DFT results

Ac4Cu2Ag2O4SeS3 in Fmm2 was studied in TASK, where its directionally averaged hole effective mass (harmonic mean) equals 0.865 m0.
Within r²SCAN, Pb substituting for Au (site 2 of 3) in ScAu3O6 in P-1 (16.7% Pb) is found to have a lattice parameter along the a axis of 4.407 angstrom, a cell parameter along the b axis of 5.851 angstrom, a lattice constant c of 5.844 angstrom, a doped-site bond distance d$_{avg}$, averaged over the 4 nearest neighbours of 2.215 angstrom and a relative variation of the volume per atom of 3.381 %.
Within PBEsol+DMFT, the (100) surface plane of FeRh$_2$Ge in #139 (5.9 Å thick layer) is found to have a largest screened d-shell local moment in the paramagnetic phase of 2.933 μB and a maximum instantaneous local moment of a d shell of 3.044 μB.
The (100) surface of MgAg2TiSe4 in I-4 (8.9 Å film) was studied in HISS, where its ionisation energy equals 6.81 eV.
ScZrSnC in P-6m2 was studied in r²SCAN+D3(BJ)-ATM, where its cell volume per atom equals 17.9 A^3/atom.
The (110) surface of Hf2AgCu in P4mm (11.7 Å film) was studied in r²SCAN, where its electronic density of states near the Fermi level (within about 0.2 eV) equals 0.580 states/eV per atom.
Within HSE, the (10$\bar{1}$0) surface plane of Sc$_2$Ir$_3$Ga in #164 (7.6 Å thick layer) is found to have a calculated band gap E$_g$ of 0.00 eV.
The (001) surface of marcasite-type NiSe2 in Pnnm (9.1 Å film) was studied in HSE, where its electronic density of states near the Fermi level (within about 0.2 eV) equals 0.452 states/eV per atom.
Within r²SCAN+rVV10, an Au$_\text{Ag}$ center in BaCaAg$_2$As$_2$ in #164 (substitution level 1/8) (remark: doubtful: it includes the strain energy of another functional's geometry) is found to have a substitutional energy of -0.32 eV.
Mg3Rh2Zn4 in C2/m was studied in HSE12s, where its calculated band gap E$_g$ equals 0.00 eV.
CoNbGe$_2$ in #129 was studied in MACE-MPA-0 (machine-learned potential), where its enthalpy of formation equals -0.32 eV per atom.
Within HISS, the (11-20) surface of MoCo3Si5 in P3m1 (3.8 Å film) (remark: doubtful: it includes the strain energy of another functional's geometry) is found to have a surface energy per unit area of 2.34 J/m^2.
Within AM05, B3 zinc monoxide is found to have a calculated maximum bandgap in the neighbourhood of the Fermi energy of 0.861 eV and a calculated energy of the lowest unoccupied state relative to the highest occupied state of 0.861 eV. In the lab, ZnO (F-43m) shows a band gap of 3.27 eV (zinc blende).
A thin (100)-oriented layer of EuZnSbF (about 8 Å thick, with phosphorus in place of the outermost antimony) was studied in HSE, where its ionisation energy equals 3.00 eV.
A Ta$_\text{Zn}$ center in ordered chalcopyrite zinc tin diphosphide (substitution level 1/8) was studied in r²SCAN, where its lattice parameter along the a axis equals 5.681 angstrom, its lattice constant c equals 11.37 angstrom, its doped-site bond distance d$_{avg}$, averaged over the 4 nearest neighbours equals 2.403 angstrom and its relative variation of the volume per atom equals 1.431 %.
The (100) surface of AgPb2ClBr4 in C2/m (5.9 Å film) was studied in PBEsol+D3(BJ) (remark: doubtful: it includes the strain energy of another functional's geometry), where its surface energy per unit area equals 0.50 J/m^2.
NaCrF$_6$ in #225 was studied in HSE, where its maximum local spin moment equals 1.128 μB.
A thin (110)-oriented layer of MgAuSb (around 11 Å in thickness, indices relative to the ordered structure's axes, outermost Mg exchanged for Sn) was studied in HSE (remark: doubtful), where its electronic density of states near the Fermi level (within about 0.2 eV) equals 0.212 states/eV per atom.
Within GGA-PBEsol, a neutral S vacancy (site 3 of 3) in WSn3S5Se3 in Cm (24-atom cell, from the pure elements) is found to have an energy of formation of -0.22 eV.
Within BEEF-vdW, Nb$_2$W$_4$PtAl in #6 is found to have a cell volume per atom of 16.4 A^3/atom.
Y5InSe4 in I4/m was studied in PET-OMat-S (machine-learned potential), where its elastic stiffness constant C$_{44}$ equals 19.78 GPa, its Hill-averaged Poisson ratio equals 0.282, its longitudinal acoustic velocity (polycrystalline average) equals 4.354 km s⁻¹, its shear sound speed (polycrystalline) equals 2.401 km s⁻¹ and its elastic Debye temperature θ$_D$ equals 271.0 K.
Within r²SCAN, SrO$_3$ in #41 is found to have a calculated minimum direct energy gap of 2.884 eV.
Within HSE, a N$_\text{i}^{0}$ center in BaLaSb in #139 (30-atom simulation cell) is found to have an electronic density of states near the Fermi level (within about 0.4 eV) of 0.853 states/eV per atom.
RaBiSbO$_6$ in #5 was studied in HSE, where its calculated band gap E$_g$ equals 3.09 eV.
An Al$_\text{Ge}$ center (next to 3 Ir and 6 Mg) in MgIrGe in #189 (substitution level 1/9) was studied in TPSS (remark: doubtful: it includes the strain energy of another functional's geometry), where its substitutional energy equals 0.23 eV.
Within vdW-DF-C09, the (11$\bar{2}$0) surface plane of potassium hexafluoroosmate(V) in #148 (11.3 Å thick layer) is found to have an E$_{vac}$ − E$_{CBM}$ of 6.13 eV.
Within r²SCAN, the (010) surface plane of AgInSeTe in #9 (13.3 Å thick layer) is found to have an E$_{vac}$ − E$_{CBM}$ of 4.39 eV.
The (110) surface plane of IrCuAl$_2$ in #67 (8.6 Å thick layer) was studied in rev-vdW-DF2, where its electron work function equals 5.03 eV.
Within GGA-PBEsol, NbIr$_3$ in #166 is found to have a cell volume per atom of 14.6 A^3/atom. Experiment gives NbIr3 (Pm-3m) a volume of 14.75 Å³/atom (diffraction).
A Zn$_\text{Al}$ center (site 3 of 4) in Ti$_2$TaAl$_9$ in #2 (substitution level 1/18) was studied in HSE, where its substitutional energy equals 0.59 eV.
A V$_\text{Mg}^{0}$ center (site 2 of 2) in magnesium monosulfide in #59 (72-atom simulation cell) was studied in GGA-PBEsol, where its total spin magnetic moment of the cell equals 2 μB and its maximum local spin moment equals 0.367 μB.
An As$_\text{Se}$ center (site 1 of 2) in Pb$_3$SSe$_2$ in #2 (substitution level 1/8) was studied in GGA-PBEsol (remark: doubtful), where its substitutional energy equals 1.42 eV.